How well do first-principles methods describe CsO3Cl (R3m)?

Lattice constant a. Experiment gives 6.424 Å (298 K, X-ray diffraction). Calculations give 6.447 Å with HSE06 hybrid DFT, 6.482 Å with DFT (PBE), 6.416 Å with r2SCAN meta-GGA and 6.344 Å with DFT (PBEsol).

Lattice constant c. Experiment gives 8.254 Å (298 K, diffraction). Calculations give 8.301 Å with DFT (PBEsol), 8.174 Å with r2SCAN meta-GGA and 8.604 Å with HSE06 hybrid DFT.